Calculations on MnPd<sub>2</sub>Pb [Fm-3m, no. 225] (+2.4% biaxial strain in the (001) plane) with r²SCAN yield a mass density of 11.34 g cm⁻³, a mean nearest-neighbour distance of 2.830 Å, a d<sub>min</sub>(Pd–first shell) of 2.830 Å, a longest Pd bond length in the first coordination shell of 2.830 Å and a relative change in the (001) interplanar spacing of -3.934 %.

Calculations on SrGaTlS<sub>4</sub> [P4/nbm, no. 125] with MACE-MPA-0 (machine-learned potential) yield a lowest zone-center optical phonon frequency (negative if imaginary) of 33.02 cm-1.

With LDA, we obtain for ZrAl2B6 [R-3m] a calculated E<sub>gap</sub> of 0.00 eV.

With r²SCAN, we obtain for LuZr<sub>3</sub>N<sub>4</sub> [Pm-3m, no. 221] a mass density of 8.510 g cm⁻³, a mean nearest-neighbour distance of 2.309 Å, a unit cell dimension a of 4.618 Å and a mean bond length between the Lu site and its 6 nearest neighbours of 2.309 Å.

With GGA-PBEsol, we obtain for TiTa<sub>2</sub>C<sub>2</sub> [Immm, no. 71] a ΔH<sub>f</sub> of -0.72 eV/atom.

Calculations on Ag<sub>5</sub>InF<sub>8</sub> [I-4, no. 82] with SevenNet-0 (machine-learned potential) yield an average volume per atom of 14.1 Å³/atom.

Calculations on Ba<sub>3</sub>Mg<sub>3</sub>AsP<sub>2</sub>H<sub>3</sub> [R3, no. 146] with GGA-PBEsol yield an average volume per atom of 20.6 Å³/atom.

With DD-RSH-CAM, we obtain for K<sub>2</sub>CdO<sub>2</sub> [I4/mmm, no. 139] a calculated E<sub>gap</sub> of 4.77 eV.

With r²SCAN, we obtain for wolframite nickel tungsten oxide (+1.5% biaxial strain in the (010) plane, other dimensions held) (remark: not the ground state) a lowest zone-center optical phonon frequency (negative if imaginary) of 89.06 cm-1.

As measured, VZn3 (Pm-3m) has a volume of 14.24 Å³/atom (diffraction). With MACE-MPA-0 (machine-learned potential), we obtain for VZn<sub>3</sub> [Fmmm, no. 69] an average volume per atom of 14.1 Å³/atom.

With r²SCAN, we obtain for trisilver arsenate (Ag<sub>3</sub>AsO<sub>4</sub>) [P-43n, no. 218] (+3% biaxial strain in the (001) plane) a lowest zone-center optical phonon frequency (negative if imaginary) of -30.65 cm-1.

Calculations on SrAlPdGe<sub>2</sub> [I-4m2, no. 119] with PET-MAD-S 1.6 (machine-learned potential) yield a ΔH<sub>f</sub> of -0.62 eV/atom.

With HSE, we obtain for Hf<sub>3</sub>ZrMo<sub>2</sub>N<sub>6</sub> [P-6m2, no. 187] (remark: doubtful: it includes the strain energy of another functional's geometry) a ΔH<sub>f</sub> of -1.10 eV/atom.

Calculations on RhNiAg4 [Pmmm] (on the lattice of RhPdAg4) with r²SCAN (remark: doubtful; without LO-TO splitting) yield a highest Γ-point phonon frequency of 174 cm-1.

Calculations on RbIrSe2 [R-3m] (on the lattice of KIrSe2) with DD-r2SCANH yield a calculated E<sub>gap</sub> of 1.83 eV.

Calculations on BaRhIrGa<sub>2</sub> [I-4m2, no. 119] with GGA-PBEsol yield a calculated E<sub>gap</sub> of 0.00 eV.

Calculations on PdPtGe [P4/nmm, no. 129] with HSE12s+SOC yield a calculated E<sub>gap</sub> of 0.00 eV.

Calculations on K<sub>2</sub>YO<sub>6</sub>I [Fm-3m, no. 225] (+3% biaxial strain in the (001) plane) with GGA-PBEsol yield an average volume per atom of 14.5 Å³/atom.

Calculations on Pd<sub>2</sub>SeS<sub>3</sub> [P-3m1, no. 164] with rVV10 yield a ΔH<sub>f</sub> of -0.30 eV/atom.

With r²SCAN, we obtain for Hf<sub>3</sub>Si<sub>2</sub> [P4/mbm, no. 127] (+0.5% biaxial strain in the (001) plane) a density of states N(E) averaged over approximately E<sub>F</sub> ± 0.2 eV of 0.645 states/eV per atom, a strain-induced change in total energy of 0.836 meV/atom and a ⟨σ<sub>∥</sub>⟩ (tension positive) of 1.353 GPa.

Calculations on FeCd<sub>2</sub>Ag [P4/mmm, no. 123] (+2% biaxial strain in the (001) plane) with HSE12s yield a density of states N(E) averaged over approximately E<sub>F</sub> ± 0.2 eV of 0.296 states/eV per atom, a near-E<sub>F</sub> spin polarization of -29.86 % and a largest local magnetic moment (spin contribution) of 3.619 Bohr magnetons.

With r²SCAN, we obtain for ZnIn3AsTe4 [P1] an orientationally averaged effective hole mass (harmonic average) of 0.231 mₑ.

With GGA-PBEsol, we obtain for Zr<sub>3</sub>Nb<sub>2</sub>TiN<sub>6</sub> [P3m1, no. 156] (remark: without LO-TO splitting) a highest Γ-point phonon frequency of 663 cm-1.

Calculations on MgZn3Se3Te [P3m1] with PET-MAD-S 1.6 (machine-learned potential) yield a lowest zone-center optical phonon frequency (negative if imaginary) of 40.56 cm-1, a direction-averaged lattice contribution to the thermal conductivity at 300 K of 11.59 W m⁻¹ K⁻¹, a lattice contribution to the thermal conductivity normal to the c axis at 300 K of 12.81 W m⁻¹ K⁻¹, a c-axis lattice thermal conductivity at 300 K of 9.140 W m⁻¹ K⁻¹ and a mean κ<sub>lat</sub> of the monoisotopic crystal at T = 300 K of 12.21 W m⁻¹ K⁻¹.